Lattice constant a: theory against experiment

HfCr2 (P63/mmc)
- calculated, r²SCAN: 5.019 Å
- experiment: 5.067 Å (C14)
- experiment: 5.072 Å (MgZn2 type (C14))
- experiment: 5.056 Å (polycrystal, powder X-ray diffraction)

GdCuOSe (P4/nmm)
- calculated, PBEsol: 3.876 Å
- experiment: 3.919 Å (powder X-ray diffraction)
- experiment: 3.921 Å

AlB2-type GdB2
- calculated, PBEsol: 3.266 Å
- experiment: 3.318 Å (AlB2 type)

In2Ir2O7 (Fd-3m)
- calculated, PBEsol: 10.01 Å
- experiment: 9.988 Å (295 K, powder X-ray diffraction)